- RhIrPt in Cmcm: r2SCAN meta-GGA bulk modulus B0 304 GPa
- CuHgBeAlTe4 in Pc: r2SCAN meta-GGA formation energy from the elements -0.37 eV/atom
- KY2Bi20Cu12O24Se10 (001) surface in P4mm: r2SCAN meta-GGA (remark: on the K side of (001), C next to Cu, O to Cu and K) r2SCAN energy of CO2 fragments coadsorbed on neighboring sites -0.33 eV
- Y5Ni10Cu2 in Imm2, interstitial He: DFT (PBEsol) binding energy Eb of one inserted He atom -0.92 eV, excess volume of the cell with one added He atom over the pristine cell 2.3 Å^3, net spin moment change of the simulation cell after inserting one helium atom 0.00 μB
- CsAgZrS3 in P21/m, (210) surface: r²SCAN+rVV10 surface energy σ 0.50 J/m^2
- AuGaO2 in R-3m: r2SCAN meta-GGA mass per unit volume 10.26 g cm⁻³, ΔE vs. competing phases -3 meV per atom, atomisation energy per atom 4.28 eV/atom
- KSc3S4 in R-3m: r²SCAN+rVV10 calculated bandgap 0.00 eV
- TaPd2Pt in I4/mmm: r2SCAN meta-GGA bulk modulus B0 248 GPa
- C15 TiCr2 (211) surface, spin polarisation off: r2SCAN meta-GGA surface energy σ 3.34 J/m^2
- Th7Co4Ge2Si7 in P21/m: r2SCAN meta-GGA net spin moment 0.00 μB per atom
- TlIn3(BO3)4 (01-12) surface in R-3c: band alignment in G0W0 (on r²SCAN's bands) IP (G0W0) 8.89 eV, E_vac − E_CBM (G0W0, most stable face) 4.34 eV
- C3H10PO3N in P2_1: r²SCAN+rVV10 atomic volume 8.2 Å3/atom; vs experimental value: volume = 8.53 Å³/atom (150 K, diffraction)
- Li3VO4 in I-42m: r²SCAN+U calculated bandgap 4.49 eV; vs experimental value: Li3VO4 (Pmn21): optical gap = 3.87 eV (single crystal, UV-visible transmission edge)
- chalcopyrite MgGeAs2: HSE06 with spin-orbit coupling where it matters, averaged at 300 K, over all directions average hole effective mass (HSE06) 0.34 m_e
- Pt3In2P2 in R-3m: r²SCAN+rVV10 formation energy from the elements -0.43 eV/atom
- Sr7Mg5Cd12As16 in P-3m1: r²SCAN+rVV10 net spin moment 0.00 μB per atom